First-principles data

* LaNi2Ge2 in I4/mmm, at 8 GPa: DFT (PBE) calculated electronic band gap 0.00 eV; vs experiment: LaNi2Ge2 (I4/mmm) at ambient pressure: band gap 0 eV (a metal, no gap)
* CuPt-ordered Ga2PAs, -1.5% equibiaxial strain in (11-20): DFT (PBE) calculated electronic band gap 0.75 eV; vs experiment: unstrained Ga2PAs (alloy, F-43m): band gap 2.0 eV (300 K)
* GeSiO4 in Cmmm, no. 65, -1.5% equibiaxial strain in (001): DFT (PBEsol) calculated electronic band gap 3.26 eV
* W4S3Se5 in P3m1, no. 156: GFN1-xTB (tight binding) calculated electronic band gap 1.36 eV
* Ta2SiGe in Pmm2, no. 25, uniaxially strained by +1% along [010]: DFT (PBE) calculated electronic band gap 0.00 eV
* Ga4TeSe3 in P3m1, no. 156, -2% equibiaxial strain in (0001): PBE0@PBE calculated electronic band gap 1.90 eV
* Sr2AlTaO6 in P4/mmm, +0.5% biaxial strain in the (001) plane: DFT (PBE) calculated electronic band gap 1.12 eV
* Sn5SiGe6 in P3m1, no. 156: DFT (PBE) calculated electronic band gap 0.00 eV
* MoW2ZrN4 in P3m1, no. 156, uniaxially strained by +3% along [11-20]: WC calculated electronic band gap 0.00 eV
* In2GeSiO7 in Cm, -3% uniaxial strain along [100], other dimensions held: DFT (PBE) calculated electronic band gap 2.68 eV
* GeSi5C6 in P3m1, no. 156, at the lattice parameters of SnSi5C6: DFT (PBEsol) calculated electronic band gap 1.69 eV
* In3GaZn2O8 in R-3m, no. 166, -1.2% equibiaxial strain in (0001): DFT (PBEsol) calculated electronic band gap 1.47 eV